Calculations on Ta2CrRu (Fm-3m) with GAM yield a mean atomic volume of 15.3 Å³ per atom.
With DFT (r2SCAN), we obtain for B2 AuMg a mean atomic volume of 17.5 Å³ per atom. As measured, it has a volume of 17.31 Å³/atom (diffraction).
With MACE-MPA-0 (machine-learned potential), we obtain for CsRbLi2Zn2O4 (C222) (+2% uniaxial strain along [001]) a mean atomic volume of 15.6 Å³ per atom.
Calculations on V4Ta (R-3m) with DFT (r2SCAN) yield a mean atomic volume of 14.3 Å³ per atom.
Calculations on Rb2CdF2I2 (I4/mmm) (-0.5% biaxial strain in the (001) plane) with rev-vdW-DF2 yield a mean atomic volume of 28.7 Å³ per atom.
With rev-vdW-DF2, we obtain for BaAu2SiTe3Se (Cm) a mean atomic volume of 30.1 Å³ per atom.
Calculations on TaGeP (P4/nmm) with r2SCAN+SOC yield a mean atomic volume of 15.9 Å³ per atom.
Calculations on LaScCu2O2Te2 (P4mm) with hybrid DFT (HSE06) yield a mean atomic volume of 18.8 Å³ per atom.
With CHGNet 0.3.0 (machine-learned potential), we obtain for CaMg2N2 (P-3m1) (-2.25% uniaxial strain along [0001]) a mean atomic volume of 13.3 Å³ per atom.
Calculations on CdSc2InN (P4/mmm) with DFT (r2SCAN) yield a mean atomic volume of 18.2 Å³ per atom.
With DFT (LDA), we obtain for Ga3AlAsP3 (Pmm2) a mean atomic volume of 20.4 Å³ per atom.
Calculations on MgGe2S2Se (Immm) with LAK yield a mean atomic volume of 21.1 Å³ per atom.
Calculations on Cs2SeI4 (I4/mmm) (-1.2% biaxial strain in the (001) plane) with DFT (PBEsol) yield a mean atomic volume of 48.7 Å³ per atom.
Calculations on rock-salt InN (Fm-3m) (+0.5% uniaxial strain along [111]) with hybrid DFT (HSE06) yield a mean atomic volume of 12.5 Å³ per atom. Experiment gives unstrained InN (P63mc) a volume of 15.39 Å³/atom (diffraction).
With DFT (PBEsol), we obtain for Mg2Cu3S4Te (R3m) a mean atomic volume of 20.4 Å³ per atom.
With DFT (r2SCAN), we obtain for NaSe (P6_3/mmc) a mean atomic volume of 25.3 Å³ per atom.